Within DFT-PBEsol, 2H-SiC (P63mc) (+1% uniaxial strain along [0001]) is found to have a calculated smallest direct gap of 3.898 eV. Measurements on unstrained SiC (3C, F-43m) find a smallest direct gap of 6.0 eV (298 K).

Within SevenNet-l3i5 (machine-learned potential), rhombohedral AlSc2YN4 (R3m, no. 160) is found to have a formation energy of -1.60 eV/atom.

tetragonal V3C2F (P-4m2, no. 115) (at the lattice parameters of Ti3C2F) was studied in DFT-r2SCAN, where its net magnetic moment equals 0.56 μB/atom.

tetragonal Hf2ZrSr3O9 (P4/mmm, no. 123) was studied in DFT-r2SCAN, where its lattice constant a equals 4.120 Å, its lattice constant c equals 12.36 Å, its density equals 6.764 g/cm³, its mean distance to the nearest neighbour equals 2.226 Å, its shortest distance from Sr to its first shell of neighbours equals 2.906 Å and its longest distance from Sr to its first shell of neighbours equals 2.928 Å.

Within DFT-r2SCAN, rhombohedral Fe2BiLaO6 (R3, no. 146) (biaxially strained by -0.8% in the (0001) plane) is found to have a volume of 12.3 Å³/atom.

Within SevenNet-0 (machine-learned potential), trigonal AlBiPAs (P3m1, no. 156) (remark: without LO-TO splitting) is found to have a highest zone-center phonon frequency of 387 cm-1.

Within rSCAN, a sheet of NbTe2 (+2.4% biaxial strain in its plane) is found to have a calculated band gap of 0.00 eV.

monoclinic yttrium orthoniobate (P2_1, no. 4) was studied in DFT-PBE (remark: doubtful: it includes the strain energy of another functional's geometry), where its formation energy equals -3.09 eV/atom.

Within PBEsol+U, rhombohedral yttrium orthocobaltite (R3c, no. 161) is found to have a calculated band gap of 1.34 eV.

Within DFT-PBE, tetragonal Fe2YB2 (I4/mmm, no. 139) (biaxially strained by -1.5% in the (100) plane) is found to have a density of states within about 0.2 eV of the Fermi level of 0.731 states/eV per atom, a spin polarisation near the Fermi level of -43.64 %, a largest spin moment on one atom of 0.711 μB, an energy relative to the unstrained cell of 4.830 meV/atom and a mean in-plane stress, positive in tension of -4.219 GPa.

Within DFT-PBE, tetragonal zirconium(IV) silicate (I-4m2, no. 119) is found to have a calculated band gap of 3.30 eV. Experimentally, ZrSiO4 (body-centred tetragonal, I41/amd) has a band gap of 6.5 eV (approximate experimental value).

Within DFT-PBEsol, orthorhombic Sn2Ni2CuAu3 (Amm2, no. 38) is found to have a volume of 16.3 Å³/atom.

Within DFT-PBE, orthorhombic ordered Ba0.5Sr0.5TiO3 (Amm2, no. 38) (at the lattice parameters of BaSrZr2O6) is found to have a calculated smallest direct gap of 2.711 eV. Measurements on Ba0.5Sr0.5TiO3 (alloy, Pm-3m) find a smallest direct gap of 3.96 eV (film, optical transmittance).

hexagonal MoTiN2 (P6_3/mmc, no. 194) was studied in DFT-PBE, where its volume equals 9.9 Å³/atom.

Within MACE-MPA-0 (machine-learned potential), TiTaNi4 (F-43m) is found to have a shear modulus (Hill average) of 91.97 GPa, a Young's modulus (Hill average) of 240.0 GPa, an elastic constant C11 of 299.6 GPa, an elastic constant C12 of 157.2 GPa and an elastic constant C44 of 109.2 GPa.

Within HSE06@PBE, W2TeO9 (Cmmm) (at 10 GPa) is found to have a calculated band gap of 2.33 eV.

Within GFN1-xTB (tight binding), W6Mo (R-3) (+1.5% biaxial strain in the (0001) plane) is found to have an energy relative to the unstrained cell of 11.16 meV/atom and a mean in-plane stress, positive in tension of 6.608 GPa.

Within PBE+D3(BJ), W2MoReSe8 (P3m1) (at 8 GPa) is found to have a lattice constant a of 3.186 Å, a lattice constant c of 24.14 Å, a density of 10.03 g/cm³, a mean distance to the nearest neighbour of 2.503 Å, a shortest distance from Se to its first shell of neighbours of 2.495 Å and a longest distance from Se to its first shell of neighbours of 2.509 Å.

cubic ordered Cs0.25Rb0.75H (Pm-3m, no. 221) (+1.5% strain along [110], no Poisson relaxation) was studied in HSE06@PBE, where its calculated band gap equals 3.37 eV.

Within PW91, rhombohedral Cd7S6Se (R3m, no. 160) (biaxially strained by -1% in the (0001) plane) is found to have a volume of 26.5 Å³/atom.

SbAl2P3 (P3m1) was studied in PET-MAD-S 1.6 (machine-learned potential), where its formation energy equals -0.28 eV/atom.

orthorhombic Al3Cu2Ir (Fmm2, no. 42) (at 3 GPa) was studied in revPBE, where its density of states within about 0.2 eV of the Fermi level equals 0.337 states/eV per atom.

Within DFT-PBEsol, zinc-blende gallium mononitride (F-43m, no. 216) (biaxially strained by -2.4% in the (110) plane) (remark: without LO-TO splitting) is found to have a highest zone-center phonon frequency of 570 cm-1. Experimentally, unstrained GaN (F-43m) has a highest zone-centre phonon of 552 cm⁻¹.

rutile titanium(IV) oxide was studied in DFT-PBEsol, where its calculated band gap equals 1.86 eV. Experiment gives it a band gap of 3.0 eV (rutile).